{"compound": "Be2CuScTe4", "space_group": "I-42m", "method": "DFT-PBEsol", "volume [Å³ per atom]": 26}
{"compound": "Y3BiO6", "space_group": "R-3", "method": "DFT-PBEsol", "remark": "doubtful", "hole mass (harmonic mean over directions) [m_e]": 2.248}
{"compound": "In2O3", "space_group": "C2/m", "system": "external pressure of 5 GPa", "method": "DFT-PBEsol", "mean electron effective mass [electron masses]": 0.13, "experiment": "In2O3 (Ia-3) at ambient pressure: electron mass = 0.3 m_e (density-of-states)"}
{"compound": "ZrCo3Ge2Si2", "space_group": "Pm", "method": "DFT-PBEsol", "bulk modulus [GPa]": 161}
{"compound": "Y4CuZn", "space_group": "P4/mmm", "method": "AM05", "theoretical band gap [eV]": 0.0}
{"compound": "In3AlN2P2", "space_group": "Pmm2", "method": "PET-OMAD-S (machine-learned potential)", "volume [Å³ per atom]": 19}
{"compound": "NpBr3", "space_group": "P63/m", "method": "PBEsol+U+SOC", "net magnetic moment [μB per atom]": 0.9}
{"compound": "NaNbO3", "space_group": "P4mm", "method": "WC", "theoretical smallest direct gap [eV]": 2.582, "experiment": "NaNbO3 (Pbcm): smallest direct gap = 4.45 eV (295 K, spectroscopic ellipsometry)"}